orthorhombic SrLaCuSe3 [#62] by r2SCAN+rVV10 => mean surface energy of the equilibrium shape 0.65 J/m², share of the equilibrium shape on its main form of face 35 %, flatness of the equilibrium shape 1.02, elongation of the equilibrium shape 1.15, sphericity of the equilibrium shape 0.90, formation energy of a 5 nm particle -1.697 eV per atom
tetragonal CdMoTeO6 [#113] by r²SCAN => volume 14 Å³/atom; vs lab value: volume 14.07 Å³/atom (293 K, diffraction)
rhombohedral GaAlO3 [#148], neutral O monovacancy (V_O) by HSE => change of the net moment by a vacancy 0.00 μB
rhombohedral LuAl3C3 [#160] by HSE => computed least direct gap 1.90 eV, computed band gap with spin-orbit coupling 0.82 eV
tetragonal BaIrIn6 [#123] by r²SCAN => shear modulus 29 GPa, Young's modulus 75 GPa
orthorhombic HfH2S [#59] by r²SCAN => shear modulus 85.8 GPa, Young's modulus 211 GPa
tetragonal Sr2AlSi2O6N [#113] by PBEsol ΔSCF, scaled to measurement => estimated energy of Ce³⁺'s lowest 4f-5d absorption 3.74 eV
rhombohedral Ca3AgCdAs2Te2 [#160] by r²SCAN => shear modulus 24 GPa, Young's modulus 62 GPa
Be5Sb2Te4 [I41/amd] by HSE => computed band gap 1.4 eV
tetragonal MgSnN2 [#141] by r2SCAN+rVV10 => bulk modulus 177 GPa
Ta3Cr3C [Fd-3m], (111) surface by the study of adsorption in HSE06 (starting from r2SCAN's structures) => adsorption energy of Cl by HSE06 -3.05 eV, adsorption energy of OH by HSE06 -2.72 eV, adsorption energy of Cl less that of OH by HSE06 -0.33 eV
monoclinic Pb8Ti15TcO39N [#8] by r2SCANh => computed band gap 2.0 eV
BiO2 [C2/c] by r²SCAN => density 9.37 g/cm³, energy above competing phases 36 meV/atom, cohesive energy 3.72 eV/atom
Ni23Ge6Se4 [C222] by r2SCAN+rVV10 => energy of formation -0.3 eV/atom
Ba2SrH4Cl2 [I4/mmm] by r²SCAN => density 3.81 g/cm³, energy above competing phases 13 meV/atom, cohesive energy 3.42 eV/atom
orthorhombic Mg19Cd5Te23 [#38], neutral Cd monovacancy (V_Cd) by r2SCAN+rVV10 => change of the net moment by a vacancy 0.00 μB
hexagonal Ti3WC4 [#194], vacancy: C1 by r2SCAN, with the LDA for the positron, unrelaxed => positron lifetime with C1 missing 127 ps
trigonal TaPt9Ga2 [#164] by r²SCAN => net moment 0.0 μB/atom
orthorhombic SrCa2SnTe4 [#25], (010) surface plane by r²SCAN => surface energy 0.3 J/m2
orthorhombic KCaSF [#62] by r²SCAN => net moment 0.0 μB/atom
tetragonal Bi2TeO6 [#136] by r²SCAN => computed least direct gap 2.06 eV
BiHf5Si5BO24 [Imm2] by r2SCAN+rVV10 => net moment 0.0 μB/atom
rhombohedral Tl2Mo3O12 [#148] by r2SCAN+U => computed least direct gap 3.28 eV
Ca3BN3 [P4/mmm] by r²SCAN => volume 15 Å³/atom; vs lab value: volume 14.78 Å³/atom (diffraction)
La3SiTe2 [C2/c] by r2SCAN+rVV10 => density 5.92 g/cm³, energy above competing phases 14 meV/atom, cohesive energy 5.31 eV/atom, states at Fermi level 0.37 per eV per atom
monoclinic Mn5Ir4B24 [#10] by r²SCAN => density 8.10 g/cm³, energy above competing phases 60 meV/atom, cohesive energy 6.04 eV/atom, states at Fermi level 0.17 per eV per atom
tetragonal Rb5Na2Ag8V5O20 [#82] by r2SCAN+rVV10 => mean electron mass 1.46 m_e
monoclinic In4TiS4 [#14] by HSE => computed band gap 1.6 eV
Ti2CdN [P-3m1] by GGA-PBEsol => volume 14 Å³/atom
Na2RhF6 [P-31m] by HSE => computed least direct gap 2.35 eV
orthorhombic CsAgTe [#51] by r2SCAN+rVV10 => density 5.14 g/cm³, energy above competing phases 42 meV/atom, cohesive energy 2.87 eV/atom
tetragonal YRu2P2 [#139] by r²SCAN => volume 16 Å³/atom